Calculated properties

Sr3HfTi2O9 (P4/mmm)
functional: PBE+U
volume per atom: 13.1 Å³/atom

InP3O9 (Cc), -1.5% biaxial strain in the (001) plane
functional: PET-OMAD-S+D3(BJ) (machine-learned potential)
volume per atom: 12.8 Å³/atom
experiment: unstrained InP3O9 (Cc): volume 13.12 Å³/atom (diffraction)

Nb6CN5 (P2/m)
functional: PET-MAD-S 1.6 (machine-learned potential)
volume per atom: 11.0 Å³/atom

Al1 B7 P8 (P-6m2)
functional: GFN1-xTB (tight binding)
volume per atom: 17.2 Å³/atom

Nb1 Se6 Te2 W3 (Pm), ε_[010] = -0.8%, uniaxial
functional: optB88-vdW
volume per atom: 23.2 Å³/atom

ordered Ge0.25Si0.75O2 (C2), +1.6% biaxial strain parallel to (001)
functional: PBEsol
volume per atom: 15.3 Å³/atom

Al2Sc3N5 (R-3m)
functional: PET-OMAD-S (machine-learned potential)
volume per atom: 10.0 Å³/atom

Al12 As9 P2 Sb1 (Pm)
functional: PBE
volume per atom: 23.5 Å³/atom

8H-silicon carbide, ε_[0001] = -3%, uniaxial
functional: PBEsol
volume per atom: 10.1 Å³/atom
experiment: unstrained SiC (8-layer polytype, P63mc): volume 10.34 Å³/atom (diffraction)

CsCl-type AgBr (Pm-3m)
functional: PBEsol
volume per atom: 21.3 Å³/atom
experiment: AgBr (Fm-3m): volume 24.04 Å³/atom (diffraction)

ordered Sc0.5Al0.5N (R-3m)
functional: r2SCAN
volume per atom: 9.8 Å³/atom

ordered HgSe0.75Te0.25 (Pmm2)
functional: PBEsol
volume per atom: 30.3 Å³/atom

CaSrZr2O6 (P4/mmm)
functional: PET-OMat-S (machine-learned potential)
volume per atom: 14.3 Å³/atom

S1 Se3 Sn6 Te2 (C2/m), +2.4% biaxial strain parallel to (001)
functional: PET-OMat-S (machine-learned potential)
volume per atom: 29.6 Å³/atom

Ir1 Ni1 Si2 (Pmm2)
functional: PET-OMAD-S (machine-learned potential)
volume per atom: 12.4 Å³/atom

B1 In1 Sb2 (R3m), pressurized to 1.5 GPa
functional: AM05
volume per atom: 25.0 Å³/atom

Sr2AuCrO4 (P4/mmm)
functional: PET-OMat-S (machine-learned potential)
remark: not the ground state
volume per atom: 15.1 Å³/atom

As1 B6 N5 (R32), pressurized to 1.5 GPa
functional: rev-vdW-DF2
volume per atom: 9.8 Å³/atom

Cr1 N3 Ti2 (Immm)
functional: SevenNet-l3i5 (machine-learned potential)
volume per atom: 9.3 Å³/atom

ordered Ge1.5Si1.5N4 (R3)
functional: LDA
volume per atom: 10.1 Å³/atom

Al1 B5 Sb6 (Cm)
functional: SevenNet-0 (machine-learned potential)
volume per atom: 19.8 Å³/atom

Nb1 O5 Ta1 (P21/m), +3.6% biaxial strain parallel to (001)
functional: SevenNet-l3i5 (machine-learned potential)
volume per atom: 14.9 Å³/atom

Ag1 Al1 Au1 (R3m)
functional: PBE
volume per atom: 17.4 Å³/atom

Lu1 N2 (Fm-3m)
functional: PET-OMAD-S (machine-learned potential)
volume per atom: 12.0 Å³/atom

hexagonal close-packed nickel, ε_[1-100] = +0.8%, uniaxial
functional: LDA
volume per atom: 10.1 Å³/atom
experiment: unstrained Ni (Fm-3m): volume 10.94 Å³/atom (293 K, diffraction)

Ba2 O6 Sn1 Ti1 (P4/mmm)
functional: PBE
volume per atom: 13.8 Å³/atom

InAlSb2 (R3m), -1% uniaxial strain along [0001]
functional: SevenNet-0+D3(BJ) (machine-learned potential)
volume per atom: 31.9 Å³/atom

B1 O4 Sb1 (P3121)
functional: PBEsol
volume per atom: 11.5 Å³/atom

As1 Bi1 Fe2 O6 (R3), NM calculation
functional: PBEsol
volume per atom: 10.6 Å³/atom

As1 Au1 Sr1 (P63/mmc)
functional: r2SCAN
volume per atom: 24.8 Å³/atom

ordered GeSe0.375Te0.625 (Cm), +3% biaxial strain parallel to (001)
functional: PBEsol
volume per atom: 25.3 Å³/atom

hcp palladium (P63/mmc), +1% biaxial strain parallel to (10-10)
functional: PBEsol
volume per atom: 14.7 Å³/atom
experiment: unstrained Pd (Fm-3m): volume 14.71 Å³/atom (diffraction)